With MACE-MPA-0 (machine-learned potential), we obtain for In₄SbP₃ [P4̄3m, no. 215] a volume of 28.9 A^3/atom.

With DFT-PBE, we obtain for Ga₂Sc₅InN₈ [P1, no. 1] a volume of 13.5 A^3/atom.

Calculations on 3R-tungsten disulfide [R3m, no. 160] with SevenNet-0+D3(BJ) (machine-learned potential) yield a volume of 17.4 A^3/atom. Experimentally, it has a volume of 17.74 Å³/atom (diffraction).

With MACE-MPA-0 (machine-learned potential), we obtain for Si₂CSn [I4̄2d, no. 122] a volume of 17.1 A^3/atom.

Calculations on titanium disulfide [Pca2₁, no. 29] with PET-MAD-S 1.6 (machine-learned potential) yield a volume of 17.4 A^3/atom. In experiments on TiS2 (C2/m), the volume is 39.12 Å³/atom (diffraction).

Calculations on PdTeSe [P213] with DFT-r2SCAN yield a volume of 22.6 A^3/atom.

Calculations on 2H-copper indium oxide with SevenNet-l3i5+D3(BJ) (machine-learned potential) yield a volume of 13.8 A^3/atom. As measured, CuInO2 (R-3m) has a volume of 13.60 Å³/atom (diffraction).

Calculations on antiperovskite Ca3NBi [Pm-3m] with optB88-vdW yield a volume of 23.7 A^3/atom. In experiments on Ca3NBi (Pm-3m), the volume is 23.36 Å³/atom (diffraction).

Calculations on ilmenite-type ZnGeO3 [R-3] with rigid-ion Morse (force field) yield a volume of 9.7 A^3/atom.

With DFT-PBEsol, we obtain for MgCdSe₂ [Cm, no. 8] a volume of 27.1 A^3/atom.

With r²SCAN+D3(BJ)-ATM, we obtain for hafnium silicate [I4₁/amd, no. 141] a volume of 10.7 A^3/atom. Experimentally, it has a volume of 10.73 Å³/atom (diffraction).

With SevenNet-0 (machine-learned potential), we obtain for WMo₃ [Cmmm, no. 65] a volume of 16.0 A^3/atom.

With DFT-PBEsol, we obtain for Ce2NAs [R-3m] a volume of 19.8 A^3/atom.

With PBE+D3(BJ), we obtain for GaAlAsSb [P3m1, no. 156] a volume of 26.5 A^3/atom.

Calculations on BeSiP₂ [R3m, no. 160] with vdW-DF-cx yield a volume of 16.9 A^3/atom.

With DFT-r2SCAN, we obtain for In₂GaSb₃ [Pm, no. 6] a volume of 33.1 A^3/atom.

With DFT (LDA), we obtain for Ti₅NiBPbSi [Pm, no. 6] a volume of 14.3 A^3/atom.

Calculations on zinc-blende SnGe with SevenNet-0 (machine-learned potential) yield a volume of 30.0 A^3/atom.

With DFT-PBE, we obtain for germanium dioxide [I4₁/amd, no. 141] a volume of 11.1 A^3/atom. In experiments on GeO2 (P42/mnm), the volume is 9.26 Å³/atom (diffraction).

With DFT-PBE, we obtain for ZrTiGe₂Si₂ [C2, no. 5] a volume of 16.5 A^3/atom.

With PET-OMat-S+D3(BJ) (machine-learned potential), we obtain for NaCl-type lutetium nitride a volume of 13.1 A^3/atom. Experiment gives LuN (Fm-3m) a volume of 13.53 Å³/atom (diffraction).

Calculations on LiCd [P4/mmm, no. 123] with MACE-MPA-0 (machine-learned potential) (remark: doubtful) yield a volume of 18.4 A^3/atom.

With DFT-r2SCAN, we obtain for Sn₃ZnO₄ [Cmmm, no. 65] a volume of 14.2 A^3/atom.

Calculations on alpha-cristobalite SiO2 [P41212] with PBE+D3(BJ) yield a volume of 12.5 A^3/atom. In experiments on it, the volume is 14.27 Å³/atom (diffraction).

With optB88-vdW, we obtain for ZnCd₃O₄ [Pm3̄m, no. 221] a volume of 12.6 A^3/atom.

Calculations on HfNb₂Zr₂N₅ [Cm, no. 8] with SevenNet-0 (machine-learned potential) yield a volume of 11.8 A^3/atom.

Calculations on Y₃C₂I [P3̄m1, no. 164] with MACE-MPA-0 (machine-learned potential) yield a volume of 21.5 A^3/atom.

Calculations on β-BaZn2As2 [I4/mmm] with DFT-PBEsol yield a volume of 22.2 A^3/atom. As measured, BaZn2As2 (Pnma) has a volume of 23.19 Å³/atom (diffraction).

Calculations on TiV₄Si₃ [I4/mcm, no. 140] with DFT-PBE yield a volume of 13.4 A^3/atom.

With DFT-PBE, we obtain for LaY₃P₄ [I4/mmm, no. 139] a volume of 24.0 A^3/atom.

With Stillinger-Weber (force field), we obtain for CdHg₂Zn₃Se₃Te₃ [P31m, no. 157] a volume of 27.7 A^3/atom.

Calculations on YSc₂AlN₄ [R3m, no. 160] with PET-MAD-S 1.6 (machine-learned potential) yield a volume of 11.3 A^3/atom.